| Compound | Symmetry | System | Functional | Remark | Bulk resistivity at room temperature [μΩ cm] | measured |
|---|---|---|---|---|---|---|
| HfRh3 | Pm-3m | - | PBEsol | - | 12 | - |
| hcp rhenium | P6_3/mmc | at a pressure of 7.5 GPa | r²SCAN | - | 13 | Re (P63/mmc) at ambient pressure: resistivity 19.3 μΩ cm (293 K, handbook value) |
| hcp elemental potassium | P6_3/mmc | - | r²SCAN | - | 3 | K (Im-3m): resistivity 6.8 μΩ cm (293 K) |
| ε-tantalum(III) nitride | P-62m | - | PBEsol | - | 11 | resistivity 128 μΩ cm (ε) |
| VMoC | I-4m2 | - | PBEsol | - | 44 | - |
| WSi | P-6m2 | - | PBEsol | - | 14 | - |
| W3Ta | P42/mmc | - | PBEsol | - | 27 | - |
| Mo2AsP | P-6m2 | - | r²SCAN | - | 13 | - |
| LaIn3 | Pm-3m | - | PBEsol | - | 16 | resistivity 15.7 μΩ cm (AuCu3 type, single crystal, 300 K, four-probe dc) |
| NbGa3 | I4/mmm | - | PBEsol | - | 24 | - |
| CaAl2Ga2 | P-3m1 | - | PBEsol | - | 26 | - |
| delta′-NbN | P63/mmc | +1% biaxial strain in the (0001) plane | PBEsol | - | 15 | unstrained NbN (phase not stated): resistivity 58 μΩ cm |
| L12 HfIr3 | - | - | PBEsol | - | 11 | - |
| B1 scandium monoarsenide | - | (001) in-plane biaxial strain of +1% | PBEsol | - | 15 | unstrained ScAs (Fm-3m): resistivity 219 μΩ cm (powder, 300 K, four-lead) |
| metallic silver | - | (001) in-plane biaxial strain of -0.75% | PBEsol | doubtful: the k-mesh, or the interpolation on it, may be too coarse | 2 | unstrained Ag (Fm-3m): resistivity 1.59 μΩ cm (DC) |
| TiVCN | P3m1 | - | PBEsol | - | 25 | - |
| AgCuIn | F-43m | - | r²SCAN | - | 5 | - |
| TiNbC2 | P4/mmm | m/n superlattice, m = 1, n = 1 | PBEsol | - | 16 | - |
| rock-salt zirconium(IV) carbide | - | +1.12% shear, axes [110] and [001] | PBEsol | - | 16 | unstrained ZrC (Fm-3m): resistivity 42 μΩ cm (298 K) |
| Zr2RuN | P6_3/mmc | - | PBEsol | - | 42 | - |
| fcc titanium | - | (111) in-plane biaxial strain of +1.6% | PBEsol | - | 38 | unstrained Ti (phase not stated): resistivity 42 μΩ cm (293 K, pure bulk) |
| epsilon-ZrH2 | I4/mmm | -2.4% uniaxial strain along [100] | r²SCAN | - | 19 | - |
| Pt3Cu | P-6m2 | - | PBEsol | - | 8 | - |
| fluorite-type lutetium dihydride | Fm-3m | at a pressure of 8 GPa | PBEsol | - | 10 | LuH2 (cubic fluorite, Fm-3m) at ambient pressure: resistivity 9.3 μΩ cm (295 K, four-probe resistivity) |
| HfTi2CN2 | P-3m1 | - | PBEsol | - | 16 | - |
| hexagonal tantalum diboride | - | at a pressure of 8 GPa | PBEsol | doubtful | 8 | TaB2 (hexagonal, P6/mmm) at ambient pressure: resistivity 37 μΩ cm |
| ZrTiGe2 | R-3m | - | PBEsol | - | 42 | - |
| gamma-VH2 | Fm-3m | -1.5% biaxial strain in the (001) plane | r²SCAN | - | 14 | - |
| HfTi3N4 | Cmmm | - | PBEsol | - | 19 | - |
| AlB2-type MgB2 | P6/mmm | -1.5% uniaxial strain along [11-20], other dimensions held | r²SCAN | - | 6 | unstrained MgB2 (AlB2 type, P6/mmm): resistivity 10 μΩ cm (300 K, clean sample) |
| NaTl-type lithium aluminide | - | at a pressure of 15 GPa | r²SCAN | - | 30 | LiAl (Fd-3m) at ambient pressure: resistivity 27 μΩ cm (295 K) |
| LiAg7 | Fm-3m | - | r²SCAN | - | 3 | - |